First-principles data

| Compound | Symmetry | Case | experimental value | Method | Remark | Result |
|---|---|---|---|---|---|---|
| Sc6Zr2O | C2/m | (100) surface, 11.6 Å film | - | hybrid DFT (HSE06) | - | calculated E_gap 0.00 eV |
| La2Zn3AlGe4 | C222 | - | - | DFT (r2SCAN) | - | electronic DOS in a window of about ±0.4 eV centered on the Fermi energy 0.358 states/eV per atom |
| orthorhombic SiS2 | Ibam | Bi substituting for S, 1 in 32 | - | PBEsol+D3(BJ) | - | net magnetic moment of the simulation cell (spin only) 1 Bohr magnetons; largest atomic spin magnetic moment 0.375 Bohr magnetons |
| trigonal VHf2CN2 | P3m1 | Ta_Hf defect (next to 6 N), 1 in 8 | - | hybrid DFT (HSE06) | doubtful: it includes the strain energy of another functional's geometry | substitutional energy 1.49 eV |
| cubic Al5Se8 | F-43m | (0 0 1) surface plane, 5.2 Å film | - | HISS | doubtful: it includes the strain energy of another functional's geometry | surface energy γ 0.09 J/m^2 |
| rhombohedral CsClF6 | R-3 | (11-20) surface plane, 15.8 Å film | - | HSEsol | - | ionization energy 8.74 eV |
| hexagonal AgTaS2 | P6_3/mmc | (10-10) surface plane, 11.4 Å film | - | hybrid DFT (HSE06) | - | calculated E_gap 0.00 eV |
| tetragonal Al2SrTe4 | P4/nbm | - | - | TASK | - | hole eff. mass (directional harmonic avg.) 0.364 m_0 |
| purple plague (AuAl2) | Fm-3m | - | volume = 18.00 Å³/atom (diffraction) | r2SCAN+SOC | - | volume per atom 18.0 Å³/atom |
| Ba4Na4SeS3F4 | I4mm | - | - | DFT (r2SCAN) | - | ΔE_mix vs. P4/nmm BaNaSeF and P4/nmm BaNaSF 2.442 meV atom⁻¹ |
| monoclinic ScLiI4 | C2/m | Te_I defect (next to 1 Li and 2 Sc), 1 in 24 | - | HSE06+D3(BJ) | - | calculated electronic gap between occupied and empty levels 1.266 eV; net magnetic moment of the simulation cell (spin only) 1 Bohr magnetons; largest atomic spin magnetic moment 0.524 Bohr magnetons |
| Hf2Ir | I4/mmm | (001) surface, 15.6 Å film | - | MACE-MPA-0 (machine-learned potential) | - | surface energy γ 1.75 J/m^2 |
| tetragonal PdCoLaP2 | P4/nmm | (1 1 0) surface plane, 6.2 Å film | - | r2SCAN+rVV10 | - | WF 3.93 eV |
| geikielite (MgTiO3) | R-3 | Au substituting for Mg, 1 in 8 | - | TASK | - | net magnetic moment of the simulation cell (spin only) 1 Bohr magnetons; largest atomic spin magnetic moment 0.526 Bohr magnetons |
| monoclinic Fr5Br2I3 | C2/m | - | - | HISS+SOC | - | calculated E_gap 4.46 eV |
| orthorhombic Ti4BN2 | Cmcm | V_B^0 defect, 42-atom cell | - | r2SCAN+D3(BJ) | - | electronic DOS in a window of about ±0.4 eV centered on the Fermi energy 0.461 states/eV per atom |
| rhombohedral Ni4CaO8 | R-3m | Sb_Ni defect (site 2 of 2), 1 in 8 | - | WC | doubtful: it includes the strain energy of another functional's geometry | substitutional energy -0.53 eV |
| Rb2KAs | Cmcm | - | - | HSEsol | - | calculated E_gap 0.43 eV |
| tetragonal In5MnLa | P4/mmm | V_In^0 defect (11-fold site), 28-atom cell | - | PBEsol+DMFT | - | highest long-lived on-site d-electron moment in the paramagnetic (PM) phase 3.469 Bohr magnetons; largest instantaneous d-electron local moment 3.613 Bohr magnetons |
| hexagonal Cu2BaSi | P6_3/mmc | (10-10) surface plane, 7.2 Å film | - | MACE-MPA-0 (machine-learned potential) | - | surface energy γ 0.90 J/m^2 |
| monoclinic LaSrO4 | Cm | - | - | TASK | - | electronic DOS in a window of about ±0.2 eV centered on the Fermi energy 1.215 states/eV per atom |
| hexagonal CuAgZr | P-6m2 | Hf_Zr defect, 1 in 12 | - | hybrid DFT (HSE06) | - | electronic DOS in a window of about ±0.4 eV centered on the Fermi energy 0.550 states/eV per atom |
| hexagonal Mg2Ge3O8 | P6_3mc | - | - | DD-r2SCANH | - | calculated maximum bandgap in the neighbourhood of the Fermi energy 6.455 eV; calculated electronic gap between occupied and empty levels 6.455 eV |
| La2Ni2Ga | Cmmm | (100) surface, 9.8 Å film | - | hybrid DFT (HSE06) | - | calculated E_gap 0.00 eV |